hexagonal CoIrTa (P6_3/mmc) by PBEsol -> volume 13.6 Å³ per atom
galena (PbS) (Fm-3m), +2% biaxial strain in the (111) plane by PBEsol -> volume 26.1 Å³ per atom [observed: unstrained PbS (Fm-3m): volume 26.06 Å³/atom (250 K, diffraction)]
La2BiO2 (I4/mmm) by HSE06 -> volume 23.6 Å³ per atom
monoclinic Bi2AgCuO4 (C2/m) by PBEsol0 -> volume 17.1 Å³ per atom
wurtzite BeSe (P63mc) by WC -> volume 17.0 Å³ per atom
monoclinic AlPt (P2/m) by SG4 -> volume 14.3 Å³ per atom
orthorhombic magnesium orthogermanate (Imma), at 4 GPa by PBEsol -> volume 10.1 Å³ per atom [observed: Mg2GeO4 (Fd-3m) at ambient pressure: volume 10.01 Å³/atom (diffraction)]
KBC (P63/mmc) by SG4 -> volume 11.3 Å³ per atom
tetragonal plumbic oxide (I4_1/amd) by PBEsol -> volume 16.1 Å³ per atom [observed: PbO2 (P42/mnm): volume 13.87 Å³/atom (diffraction)]
trigonal Dy2CN2O2 (P-3m1) by CHGNet 0.3.0 (machine-learned potential) -> volume 14.1 Å³ per atom
hexagonal CoHfP (P-6m2) by MACE-MPA-0 (machine-learned potential) -> volume 14.2 Å³ per atom
orthorhombic MgCaSrAsP (Cmc2_1) by LDA -> volume 24.1 Å³ per atom